compound & symmetry & case & theory & result & observed \\
\hline
Ba$_{2}$Fr$_{2}$AsP & P4mm & - & DFT-HSE06 & computed band gap 1.3 eV & - \\
rhodium sesquisulfide & R$\bar{3}$c & - & DFT-r2SCAN & volume 16 Å³ per atom & Rh2S3 (Pbcn): volume 15.54 Å³/atom (diffraction) \\
BaGaGeH & P3m1 & - & r2SCAN with spin-orbit coupling & valley splitting of the valence edge in r2SCAN 0.000 meV & - \\
NaTlAl$_{2}$Se$_{4}$ (sodium thallium aluminum selenide) & I422 & - & r2SCAN+rVV10 & static dielectric constant 18 & - \\
silver perrhenate & Cmcm & - & DFT-r2SCAN & static permittivity behind the polarons 5.3 & - \\
intermetallic PdSn$_{3}$ & Cmce & no spin & DFT-r2SCAN & volume 23 Å³ per atom & PdSn3 (Cmce): volume 22.60 Å³/atom (diffraction) \\
RhLiSeS & P$\bar{3}$m1 & temperature: 300, bands: hse06, carriers: holes, doping: 19 & phonons at Γ and the response to a field (r2SCAN) & static permittivity, as AMSET was given it 18.3; polar phonon's effective energy 38 meV & - \\
LiHgS & I4/mmm & - & DFT-r2SCAN & volume 30 Å³ per atom & - \\
Lu$_{2}$C$_{2}$Te & C2/m & - & r2SCAN+rVV10 & width of the hyperbolic range of photon energy 1.00 eV; chroma C* 12; lightness L* 61; redness a* 5; yellowness b* 11; least plasma energy over polarisations 2.26 eV & - \\
tin(II) sulfide & P1 & - & DFT-r2SCAN & formation energy -0.5 eV per atom & SnS (Pnma): formation enthalpy -105 kJ/mol, or -0.544 eV/atom \\
Na2Mo3As3 & P-6m2 & - & a learned potential, quasi-harmonic to first order, on a structure that the potential relaxed and DFT didn't & mean linear thermal expansion at 300 K by a learned potential 20.5 10⁻⁶/K; mean Grüneisen parameter at 300 K by a learned potential 1.15; thermal pressure coefficient at 300 K by a learned potential 2.17 MPa/K; thermal expansion along a at 300 K by a learned potential 22.4 10⁻⁶/K; thermal expansion along b at 300 K by a learned potential 22.4 10⁻⁶/K; thermal expansion along c at 300 K by a learned potential 16.9 10⁻⁶/K & - \\
Pt$_{2}$As$_{3}$P & R$\bar{3}$ & - & DFT-r2SCAN & formation energy -0.6 eV per atom & - \\